## CaRu2Os2B4 (P-4)
PBE results
calculated band gap Eg: 0.0 eV

## Cs2KVF6 (Fm-3m)
r2SCAN results
D_calc: 4.23 g/cm^3
energy above the convex hull of competing phases: -45 meV atom⁻¹
cohesive energy of the solid: 4.44 eV atom⁻¹
observed: density 4.2 g/cm³ (elpasolite, powder)

## VTcI6 (Fdd2)
r2SCAN+rVV10 results
D_calc: 5.23 g/cm^3
cohesive energy of the solid: 3.00 eV atom⁻¹

## Cs2YInF6 (Fm-3m)
r2SCAN results
cell volume per atom: 22 Å³ per atom

## NaFeO(SO4) (C2/c)
r2SCAN results
D_calc: 3.46 g/cm^3
energy above the convex hull of competing phases: 56 meV atom⁻¹
cohesive energy of the solid: 4.56 eV atom⁻¹

## Cs2AgTaSe4 (C2)
r2SCAN results
calculated band gap Eg: 2.3 eV

## U2As3 (Pnma)
PBE results
cell volume per atom: 23 Å³ per atom

## Sr3CrO5 (I4/mcm)
PBE results
enthalpy of formation: -2.5 eV atom⁻¹

## CsCdTl3 (P4/nmm)
r2SCAN results
enthalpy of formation: -0.1 eV atom⁻¹

## Zr2Ir (I4/mcm)
r2SCAN results
total magnetic moment per atom: 0.0 Bohr magnetons per atom

## BaSrScTaO6 (I-4)
HSE06 results
calculated minimum direct band gap: 4.88 eV
D_calc: 6.72 g/cm^3
energy above the convex hull of competing phases: 12 meV atom⁻¹

## beta-ZrI2
r2SCAN+D3 results
cell volume per atom: 32 Å³ per atom
observed: volume 31.73 Å³/atom (diffraction)